Calculated properties

compound  symmetry  system  experiment  functional  remark  result
GeS  F4̄3m  -  -  DFT-LDA  -  energy relative to the rocksalt structure 394.2 meV/atom
ScInN2  P-4m2  -  -  revPBE  -  elastic constant C13 104.2 GPa; elastic constant C33 151.6 GPa; elastic constant C44 61.34 GPa; Poisson's ratio (Hill average) 0.340; longitudinal speed of sound in a polycrystal 6.029 km/s; transverse speed of sound in a polycrystal 2.968 km/s
β-Si3N4  P63/m  +2% biaxial strain in the (10-10) plane, other dimensions held  Si3N4 (amorphous): electron mass 0.5 m_e (film, approximate value)  GFN1-xTB (tight binding)  -  electron effective mass 1.33 electron masses
Li2HSeCl  Imma  -  -  MACE-MPA-0 (machine-learned potential)  -  formation energy -1.10 eV per atom
zirconium hafnium oxide Zr₄HfO₁₀  Immm  -  -  DFT (PBEsol)  -  volume 10.8 Å³ per atom
HAlO₂  Cmc2₁  -  refractive index 1.652 (at 589 nm, middle principal value, optical mineralogy)  PBE+D3(BJ)  -  lowest optical phonon at the zone centre (negative if imaginary) 228.9 cm⁻¹; mean electronic relative permittivity 2.905; long-wavelength refractive index (mean over directions) 1.704
barium aluminum zirconium oxide BaAl₂ZrO₆  R32  at 4 GPa  -  DFT (PBE)  -  change in volume -2.419 %
titanium nitride TiN  -  -  -  r2SCAN meta-GGA  without LO-TO splitting  highest zone-center phonon 520 cm⁻¹
K  Im3̄m  -  volume 75.62 Å³/atom (diffraction)  DFT (PBE)  doubtful  volume 73.6 Å³ per atom
GeSiO4  C2  -  -  r2SCAN+D3(BJ)  doubtful  hole mass (harmonic mean over directions) 3.451 m_e
KGdSeTe  R3m  +1.5% biaxial strain in the (0001) plane  -  DFT (PBE)  -  strain normal to the (0001) plane -1.087 %
InAlAsSb  Pmm2  -  -  DFT (PBEsol)  -  density 4.930 g/cm³; mean distance to the nearest neighbour 2.584 Å; lattice constant a 4.297 Å; lattice constant b 4.341 Å; lattice constant c 6.112 Å; mean distance from the As site to its 4 nearest neighbours 2.585 Å
iridium platinum germanide IrPtGe₂  Pmc2₁  -1.2% biaxial strain in the (010) plane  -  DFT (PBE)  -  longest distance from Ge to its first shell of neighbours 2.987 Å; strain normal to the (010) plane 1.298 %
Ga₄As₃P  P4̄3m  -  -  DFT (PBEsol)  doubtful: the pseudopotential, basis or grid may have caused an error  lowest optical phonon at the zone centre (negative if imaginary) 138.7 cm⁻¹
8H-ZnS  P6₃mc  -4.5% biaxial strain in the (0001) plane  unstrained ZnS (8-layer polytype, P63mc): volume 19.71 Å³/atom (diffraction)  DFT (PBEsol)  -  volume 18.1 Å³ per atom
vanadium tungsten oxide VWO₅  Pmn2₁  spins ferromagnetic  -  DFT (PBE)  -  formation energy -2.18 eV per atom
Si8CGe7  Amm2  +1% uniaxial strain along [100]  -  GFN1-xTB (tight binding)  -  volume 21.3 Å³ per atom
copper zinc arsenide CuZn₄As₃  P6̄m2  -  -  DFT (PBEsol)  -  formation energy 0.12 eV per atom
copper indium selenide CuIn₅Se₈  F4̄3m  -  -  optB88-vdW  -  density of states within about 0.4 eV of the Fermi level 0.306 states/eV per atom
zirconium titanium selenide Zr₃TiSe₈  P4̄3m  -  -  DFT-LDA  -  volume 22.2 Å³ per atom
K2TaSbO6  P4/mmm  -  -  DFT-LDA  doubtful: the gap is so narrow that the bands may be inverted  electron effective mass 0.21 electron masses
H4MgZnO4  C2/m  -0.75% uniaxial strain along [010]  -  PET-OMat-S+D3(BJ) (machine-learned potential)  -  energy relative to the unstrained cell 0.194 meV/atom; uniaxial stress, positive in tension -1.031 GPa
hafnium titanium oxide HfTi₃O₈  Cm  +2.25% shear strain between [100] and [010]  -  DFT (PBEsol)  -  mean distance to the nearest neighbour 1.873 Å; shortest distance from Ti to its first shell of neighbours 1.737 Å; longest distance from Ti to its first shell of neighbours 2.138 Å
FeAs  P63/mmc  -  FeAs (Pnma): volume 13.81 Å³/atom (diffraction)  DFT-LDA  not the ground state; doubtful  volume 13.0 Å³ per atom
In6GaAlN8  P3m1  -4.5% uniaxial strain along [0001]  -  PBE+D4  -  calculated band gap 0.48 eV
bismuth niobium selenide BiNbSe₄  P6̄m2  -  -  PBE+D3(BJ)  -  density 7.117 g/cm³; mean distance to the nearest neighbour 2.755 Å; lattice constant a 3.567 Å; lattice constant c 13.08 Å; mean distance from the Nb site to its 6 nearest neighbours 2.628 Å
Pt₄GeV  P6̄m2  +2.4% biaxial strain in the (0001) plane, other dimensions held  -  LAK  doubtful: the average over energy may be far from the value at the Fermi level itself, and can even change the other way  density of states within about 0.2 eV of the Fermi level 0.810 states/eV per atom
tetragonal HfO₂  -  +1.6% uniaxial strain along [100], other dimensions held  unstrained HfO2 (monoclinic, P21/c): smallest direct gap 5.61 eV (powder, 300 K, diffuse reflectance)  B3LYP  -  calculated smallest direct gap 6.604 eV
AlB3N4  Pm  +2% uniaxial strain along [100]  -  rev-vdW-DF2  -  volume 7.7 Å³ per atom
Cu3Au-type MnZn₃  -  spins ferromagnetic  -  DFT (PBE)  -  formation energy -0.02 eV per atom
Ti2Ni2InP  R3m  on the lattice of Ti2Ni2AlP  -  DFT (PBE)  -  calculated band gap 0.19 eV
MgZnAsF  P3m1  at 2 GPa  -  DFT (PBEsol)  -  lattice constant a 4.481 Å; lattice constant c 4.481 Å; density 3.912 g/cm³; mean distance to the nearest neighbour 2.152 Å; shortest distance from F to its first shell of neighbours 2.068 Å; longest distance from F to its first shell of neighbours 2.068 Å